ordered Hg0.5Zn0.5SnO3 [R3]
functional: DFT-PBE
theoretical E_g^dir: 0.616 eV

Sb2OTe2, 2D form
functional: DFT-PBE
theoretical E_g^dir: 0.999 eV

Ge5STe4 [I4/mmm]
functional: DFT-PBEsol
remark: doubtful: the gap is so narrow that the bands may be crossed or inverted
theoretical E_g^dir: 0.056 eV

InScO3 [R32]
functional: RPBE
theoretical E_g^dir: 3.140 eV

MnTe [P63/mmc]
functional: rSCAN
theoretical E_g^dir: 0.816 eV
observed: smallest direct gap 1.3 eV (NiAs type, approximate)

InAlO3 [R32], -4.5% biaxial strain in the (0001) plane
functional: HSE06@PBE
theoretical E_g^dir: 4.885 eV

Sr6CN2Te [P4/mmm]
functional: HSE06@PBE
theoretical E_g^dir: 0.747 eV

AgCuGa2Se4 [I-4]
functional: DFT-HSE06
theoretical E_g^dir: 1.298 eV

ordered Mg0.25Zn0.75O [P3m1]
functional: HSE06@PBE
theoretical E_g^dir: 2.993 eV
observed: Mg0.25Zn0.75O (alloy, wurtzite, P63mc): band gap 3.8 eV (film, 300 K, optical absorption)

RuIn3 [P42/mnm], +3% uniaxial strain along [001], other dimensions held
functional: GLLB-SC
theoretical E_g^dir: 0.893 eV

Li2TaNbO6 [C2], +2% biaxial strain in the (100) plane
functional: DFT-PBEsol
theoretical E_g^dir: 3.937 eV

Ca3SbPO8 [R3m], on the lattice of Ca3AsPO8
functional: HSE06@PBE
theoretical E_g^dir: 5.311 eV

Cs2TiF6 [P-3m1], -2.4% uniaxial strain along [1-100]
functional: DFT-PBEsol
theoretical E_g^dir: 5.024 eV

SnS [R3m]
functional: HSEsol
remark: doubtful: the gap is so narrow that the bands may be crossed or inverted
theoretical E_g^dir: 0.094 eV
observed: SnS (alpha-SnS, orthorhombic Pnma): smallest direct gap 1.3 eV (single crystal, 300 K, spectroscopic ellipsometry)

cubic SrTiO3 [Pm-3m], -1.6% biaxial strain in the (001) plane
functional: DFT-HSE06
theoretical E_g^dir: 3.661 eV
observed: unstrained SrTiO3 (cubic perovskite, Pm-3m): smallest direct gap 3.75 eV

ordered In0.2Al0.8P0.5Sb0.5 [Cm], +4.5% uniaxial strain along [010]
functional: DFT-PBE
theoretical E_g^dir: 0.659 eV

PtH4 [I41md], +1% biaxial strain in the (001) plane
functional: DFT-PBEsol
theoretical E_g^dir: 2.777 eV

MgSiN2 [P3m1]
functional: GW (G0W0 from PBE)
theoretical E_g^dir: 2.939 eV
observed: MgSiN2 (Pna21): smallest direct gap 6.35 eV (film, optical transmittance)

Cs2AgGaCl6 [P-3m1], +2.4% uniaxial strain along [0001], other dimensions held
functional: PW91
theoretical E_g^dir: 2.471 eV

ZnGeN2 [P21/c], +2% uniaxial strain along [100]
functional: DFT-r2SCAN
theoretical E_g^dir: 1.827 eV
observed: unstrained ZnGeN2 (Pna21): band gap 3.2 eV

H2O [P42nm], +3.6% uniaxial strain along [001]
functional: DFT-HSE06
theoretical E_g^dir: 7.585 eV
observed: unstrained H2O (ice, P63/mmc): optical gap 7.4 eV (ultraviolet absorption edge)

ordered Sc0.75Ga0.25N [Cmmm]
functional: GW (G0W0 from PBEsol)
theoretical E_g^dir: 1.422 eV

YScGaN3 [P3m1], on the lattice of YScInN3
functional: DFT (LDA)
theoretical E_g^dir: 1.658 eV

Ba3TiSn2O9 [P-3m1]
functional: DFT-PBEsol
theoretical E_g^dir: 2.819 eV

BaAg2Se2 [I4/mmm], +2% biaxial strain in the (001) plane, other dimensions held
functional: HSE06@PBE
theoretical E_g^dir: 1.185 eV

ordered Cd0.5Hg0.5Te [Pmn21]
functional: DFT-HSE06
theoretical E_g^dir: 0.382 eV

MoSSe [P-6m2], +4.5% shear strain between [11-20] and [1-100]
functional: HSE06@PBE
theoretical E_g^dir: 1.477 eV

wurtzite BP [P63mc]
functional: DFT-PBE
theoretical E_g^dir: 2.747 eV
observed: BP (F-43m): smallest direct gap 4.25 eV (film, photo- and electroreflectance)

Sn2NF [Pmn21], -3% uniaxial strain along [100], other dimensions held
functional: GLLB-SC
remark: doubtful
theoretical E_g^dir: 0.682 eV

In4AlGaSe6, 2D form
functional: DFT-PBE
theoretical E_g^dir: 1.968 eV

CdZn2Al2O6 [R3m]
functional: DFT-r2SCAN
theoretical E_g^dir: 1.039 eV

Cs2ZrBr3I3 [R3m], +2% biaxial strain in the (0001) plane
functional: WC
theoretical E_g^dir: 2.067 eV